RuTaLiSi in F4̄3m
functional: PET-OMat-S (machine-learned potential)
vL (polycrystal): 5.783 km/s
transverse sound velocity vt of the polycrystalline aggregate: 3.250 km/s
θD from elastic constants: 449.1 K

PtYb in Pm3̄m, (111) plane strained biaxially by +1.2%
functional: AM05
remark: doubtful: the average over energy may be far from the value at the Fermi level itself, and can even change the other way
mean density of states in a window of roughly ±0.2 eV centred on EF: 9.894 states/eV per atom

AuPd₂Nb in R3̄m
functional: r2SCAN
formation energy per atom: -0.20 eV per atom

Zn₂YO₆ in P3̄1m, using the YMn₂O₆ cell parameters
functional: r2SCAN
⟨dNN⟩: 1.950 Å
⟨d⟩ from the Zn site to its 6 NNs: 1.912 Å

Sn₂ZrS₄Se₂ in Cm, +0.8% [010] uniaxial strain
functional: LAK
mh* (harmonic average over directions): 0.494 m_0

Al₃Cu₃Ru in R3m
functional: MACE-MPA-0 (machine-learned potential)
atomic volume: 13.8 A^3/atom

chalcopyrite silver gallium sulfide in I4̄2d
functional: HSE06
average electron effective mass: 0.19 m_0

Rb₂Cs₂TeSe in Aem2
functional: r2SCAN
crystallographic density Dx: 3.475 g/cc
⟨dNN⟩: 3.596 Å
a-axis length: 12.02 Å
lattice parameter b: 12.04 Å
c-axis lattice parameter: 16.99 Å

FeCo in Pnma
functional: HSE06
atomic volume: 12.2 A^3/atom
lab value: FeCo (Pm-3m): volume = 11.66 Å³/atom (diffraction)

Hg₂Cd₂MgTe₅ in Imm2
functional: r2SCAN
average electron effective mass: 0.07 m_0

Mo₂Ta₂ZrC₅ in C2/m, (100) plane strained biaxially by +3%
functional: r2SCAN
atomic volume: 11.8 A^3/atom

CrFe2Al in P4/mmm
functional: PET-OMat-S (machine-learned potential)
formation energy per atom: -0.16 eV per atom

Sn₂CaS₃ in P3̄m1
functional: PBEsol
atomic volume: 23.6 A^3/atom

cerium oxyfluoride (CeOF) in P6₃/mmc
functional: PBEsol+SOC
mean density of states in a window of roughly ±0.2 eV centred on EF: 2.360 states/eV per atom
largest on-site spin moment: 0.908 Bohr magnetons
largest orbital moment magnitude on any atom: 0.810 Bohr magnetons

MnPt2 in Pnma
functional: PBEsol
crystallographic density Dx: 17.23 g/cc
⟨dNN⟩: 2.673 Å
a-axis length: 5.454 Å
lattice parameter b: 3.868 Å
c-axis lattice parameter: 8.137 Å
⟨d⟩ from the Pt site to its 12 NNs: 2.728 Å

RnF₃ in P2₁/c, using the XeF₃ cell parameters
functional: HSE06+D3
⟨dNN⟩: 2.036 Å
mean first-shell distance at the Rn site: 2.034 Å